First-principles data

1. Ga3Al2N4P (space group R3m): r2SCAN E_f -0.82 eV atom⁻¹
2. Zr6C2O (space group P42/mnm): LDA electronic density of states near the Fermi level (within about 0.4 eV) 0.609 states/eV per atom
3. Cs2KAsF6 (space group Fm-3m): PBEsol polycrystalline shear modulus in the Voigt-Reuss-Hill approximation 16.33 GPa, Young's modulus (Voigt–Reuss–Hill average) 42.49 GPa, elastic constant C11 70.96 GPa, elastic constant C12 17.87 GPa, elastic constant C44 11.67 GPa
4. MoCo5PtAl (space group Amm2): EAM (force field) K0 168 GPa
5. Cd3ZnTe4 (space group P-43m): MS-PBEl volume 33.8 Å³/atom
6. Ag5Si (space group Amm2): optB86b-vdW (remark: doubtful: it includes the strain energy of another functional's geometry) E_f 0.12 eV atom⁻¹
7. MgTiTe2 (space group P6_3/mmc): r2SCAN elastic constant C44 43.34 GPa, ν_VRH 0.258, vL (polycrystal) 4.516 km/s, aggregate shear-wave velocity VS 2.579 km/s, Debye temperature ΘD from the average sound velocity 296.2 K
8. BaPbGe2O6 (space group Fm-3m): WC E_f -1.80 eV atom⁻¹
9. Pb2HgS3 (space group Immm): PET-OMat-S (machine-learned potential) volume 25.3 Å³/atom
10. rutile RuO2, +2.25% shear strain between [100] and [001]: PBEsol+DMFT computed band gap 0.00 eV; vs experimental value: unstrained RuO2 (P42/mnm): band gap 0 eV (a metal, no gap)
11. Al5N2P2Bi (space group I-4m2): HSE06 computed band gap 0.00 eV
12. VNi6Ge6 (space group P6/mmm): r2SCAN E_f -0.22 eV atom⁻¹
13. PtV2S6 (space group C2/m), at 1.5 GPa: rVV10 computed band gap 0.00 eV
14. Nb2MoWSe10 (space group P-4m2): SCAN electronic density of states near the Fermi level (within about 0.4 eV) 0.428 states/eV per atom
15. B20 CrGe: rSCAN total magnetic moment per atom 0.98 μB/atom
16. HgZn4SeTe4 (space group Cm), at 6 GPa: HSE06 unit-cell parameter a 21.87 Å, b lattice parameter 4.190 Å, c lattice constant 5.906 Å, ρ_calc 6.692 g cm⁻³, average nearest-neighbor distance 2.519 Å, d_min(Se–first shell) 2.411 Å
17. Ti2WP2 (space group P4/mbm), on the lattice of Ti2WB2: WC computed band gap 0.00 eV
18. Nb2W2CN2 (space group C2), C2 order: r2SCAN+SOC (remark: doubtful: it includes the strain energy of another functional's geometry) ΔE vs. Imm2 order -13.98 meV per atom
19. L12 Ni3Pt: EAM (force field) polycrystalline shear modulus in the Voigt-Reuss-Hill approximation 70.12 GPa, Young's modulus (Voigt–Reuss–Hill average) 189.4 GPa, elastic constant C11 263.0 GPa, elastic constant C12 185.1 GPa, elastic constant C44 103.9 GPa, ν_VRH 0.350
20. CoAgAl (space group P3m1): HSE06 electronic density of states near the Fermi level (within about 0.2 eV) 0.249 states/eV per atom, spin polarization near the Fermi level 10.63 %, highest spin magnetic moment among all atomic sites 2.368 Bohr magnetons
21. Cu2MoSe4 (space group C2): r2SCAN+rVV10 computed band gap 0.00 eV
22. Nb4V4Ru4Al3Ga (space group P-43m): PET-OMat-S (machine-learned potential) vL (polycrystal) 6.220 km/s, aggregate shear-wave velocity VS 3.357 km/s, Debye temperature ΘD from the average sound velocity 449.5 K
23. ScAu4As2 (space group P42/mnm), on the lattice of ScCu4As2: HSE06 computed band gap 0.00 eV
24. HgInAs (space group C2/m), +2.4% uniaxial strain along [001]: HSE06 computed band gap 0.00 eV
25. LuAgO2 (space group P6_3/mmc), +3.38% shear strain between [0001] and [1-100]: r2SCAN strain energy 0.418 meV per atom, shear stress σs 0.282 GPa
26. Sr2TeSe2 (space group I4/mmm), at 1 GPa: M08-HX computed band gap 3.87 eV
27. C9H11NO3 (space group P1): HSEsol electron band mass 2.44 m0
28. SnGeSe2 (space group P21/c): r2SCAN0 computed band gap 2.09 eV
29. CrAsS4, sheet: rev-vdW-DF2 highest spin magnetic moment among all atomic sites 2.053 Bohr magnetons
30. Cu2ZnTiTe4 (space group Aem2): MACE-MPA-0 (machine-learned potential) (remark: without LO-TO splitting) highest Γ-point phonon frequency 245 cm^-1
31. Mg2PdO3 (space group Immm), +2.25% shear strain between [100] and [010]: r2SCAN computed band gap 0.00 eV
32. MoTiTe4 (space group P-6m2): r2SCAN+rVV10 ρ_calc 6.749 g cm⁻³, average nearest-neighbor distance 2.754 Å, unit-cell parameter a 3.645 Å, c lattice constant 13.99 Å, ⟨dNN⟩ (Ti site, 6-fold coordination) 2.765 Å